Computed values

* NbRu4TaTi2 (space group P4/mmm), [110] axis strained by +2%, remaining dimensions unchanged: DFT-r2SCAN (remark: doubtful) density of states N(E) averaged over approximately EF ± 0.2 eV 0.791 states/eV per atom
* Ti2Pt2GeSi (space group P-4m2): DFT (LDA) elastic tensor component C13 151.6 GPa, elastic tensor component C33 245.5 GPa, elastic tensor component C44 93.71 GPa, νH 0.328, speed of sound (longitudinal, polycrystalline) 5.324 km s⁻¹, polycrystalline shear wave velocity 2.694 km s⁻¹
* CoO6Sr2V (space group P4/mmm): DFT-PBEsol density of states N(E) averaged over approximately EF ± 0.2 eV 0.401 states/eV per atom, DOS spin polarization near EF -56.58 %, maximum site-projected spin moment 1.588 μB
* F2Mn3O4 (space group Pnnm): PBE+U volume 11.1 Å³/atom
* α-Cr2O3, +2% (10-10) biaxial strain: WC net magnetization 0.00 μB/atom
* Cd2Mn3O8 (space group C2/m): DFT (LDA) unit-cell edge length a 10.62 angstrom, unit cell dimension b 5.723 angstrom, unit cell dimension c 4.861 angstrom, mass per unit volume 6.165 g/cm³, average nearest-neighbor distance 1.904 angstrom, β (conventional cell) 109.3 degrees [lab value: a = 10.8, b = 5.8, c = 4.93 Å (powder X-ray diffraction, on the paper's own axes)]
* Pt2SiV (space group P21/m): DFT-PBEsol density of states N(E) averaged over approximately EF ± 0.2 eV 0.728 states/eV per atom
* KFeTe2 (space group C2/c), +3% biaxial strain in the (010) plane: DFT-PBEsol (remark: doubtful: it includes the strain energy of another functional's geometry) E_strained − E_unstrained 16.95 meV per atom
* Ge3O8Si (space group Cmmm), +1% (100) biaxial strain: AM05 hole effective mass mh* harmonically averaged over directions 1.339 m0
* rock-salt PbTe (space group Fm-3m), +1% [001] uniaxial strain: PET-OMAD-S (machine-learned potential) E_strained − E_unstrained 1.103 meV per atom, σ_uniaxial (tensile > 0) 1.035 GPa
* LiLa2RuO6 (space group P21/c): DFT-PBE (remark: not the ground state) maximum site-projected spin moment 1.476 μB [lab value: ordered moment 2.2 μB (for Ru, give or take 0.2, by neutron diffraction)]
* N8Sb3V3 (space group Pm): PET-OMAD-S (machine-learned potential) Voigt–Reuss–Hill shear modulus 22.14 GPa, E_VRH 54.48 GPa, νH 0.231, speed of sound (longitudinal, polycrystalline) 3.678 km s⁻¹, polycrystalline shear wave velocity 2.177 km s⁻¹, Debye temperature ΘD from the average sound velocity 284.9 K